formula & space group & system & measured & theory & remark & result \\
\hline
NbVO4 & P21/c & - & - & r²SCAN+U & - & total magnetic moment per atom 0.00 μB per atom \\
Hf2Te & C2/m, No. 12 & - & - & r²SCAN+rVV10 & - & theoretical density 11.61 g/cm3; formation energy with respect to competing phases 95 meV atom⁻¹; atomization energy per atom 5.79 eV/atom; DOS(E_F) 0.46 per eV per atom \\
chalcopyrite cadmium germanium diarsenide & - & (110) facet, against: TiO2 & - & r²SCAN+rVV10 & - & semilocal IP 4.97 eV; E_vac − E_CBM (semilocal DFT) 4.81 eV \\
Ba3Al12S20 & Pm & - & - & r2SCAN & - & theoretical density 2.81 g/cm3; formation energy with respect to competing phases 31 meV atom⁻¹; atomization energy per atom 4.58 eV/atom \\
TiMnF8 & C2/m, No. 12 & - & - & r²SCAN+rVV10 & - & bulk modulus B 35 GPa \\
rock-salt magnesium selenide & - & - & MgSe (zinc blende, F-43m): band gap 4.05 eV (300 K); MgSe (zincblende, F-43m): band gap 4.0 eV & HSE06 & - & theoretical direct band gap 3.61 eV; bandgap calculated with spin–orbit coupling (SOC) 2.53 eV \\
SrBiSbO6 & P312 & - & - & HSE06 & - & average volume per atom 15.2 Å^3/atom \\
W3SbSe5 & Pm, No. 6 & - & - & r²SCAN+rVV10 & - & theoretical density 9.34 g/cm3; formation energy with respect to competing phases 136 meV atom⁻¹; atomization energy per atom 4.99 eV/atom; DOS(E_F) 0.31 per eV per atom \\
Ta3C2 & R-3c, No. 167 & - & - & r2SCAN & - & lowest intraband plasma frequency over all polarization directions 3.33 eV; free-carrier plasma frequency along the direction where it is highest 4.90 eV; intraband plasma frequency for a-axis polarisation 3.33 eV; b-axis plasma energy ħω_p 3.33 eV; plasma frequency along the c axis 4.90 eV; √⟨v_F²⟩ 3.82 10⁵ m/s \\
TiHfTe & P4/nmm, No. 129 & - & - & r²SCAN+D4 & the magnetic order is undecided & total magnetic moment per atom 0.00 μB per atom \\
PdTm5Ge2 & Cmcm, No. 63 & - & - & r2SCAN & - & average volume per atom 23.6 Å^3/atom \\
Co3Ge2 & Pnma, No. 62 & - & - & PBEsol & - & G-modulus 84 GPa; Young's modulus 221 GPa \\
BeMgP4O12 & C2221, No. 20 & (100) facet & - & r2SCAN & - & E_surf 0.88 J/m2 \\
GaCsSe3 & P21/c, No. 14 & - & volume 32.34 Å³/atom (diffraction) & r²SCAN+rVV10 & - & average volume per atom 31.7 Å^3/atom \\
MgTi2O2(AsO4)2 & P21/c & - & - & r²SCAN+rVV10 & - & average volume per atom 12.3 Å^3/atom \\
Bi4GeSe7 & P-3m1 & (0001) surface & - & RPBE & - & hydrogen adsorption energy calculated with the RPBE functional 0.83 eV \\
CdY4AgNa3F18 & P3, No. 143 & (11-20) facet & - & r2SCAN & - & E_surf 0.70 J/m2 \\
Fe3Pd8 & C2/m & - & - & r2SCAN & - & total magnetic moment per atom 1.11 μB per atom \\
AuAsS2 & R-3, No. 148 & - & - & r²SCAN+rVV10 & - & G-modulus 13 GPa; Young's modulus 32 GPa \\
SnOs2Sc4Ba2Ge & P4/nmm, No. 129 & - & - & PBEsol & - & average volume per atom 24.4 Å^3/atom \\
Sn2PtIr & P-3m1, No. 164 & - & - & optB86b-vdW & - & average volume per atom 20.0 Å^3/atom \\
WMnIr2 & P4/mmm & - & - & r2SCAN & - & total magnetic moment per atom 0.00 μB per atom \\
BeCsSiH5 & C2/m, No. 12 & neutral Si-site vacancy (V_Si), Si-rich & - & r²SCANh & - & defect formation energy 0.14 eV \\
FeMn2Nb2Si & C2/m, No. 12 & - & - & r2SCAN & - & mean energy for a set of vacant lattice sites 2.95 eV \\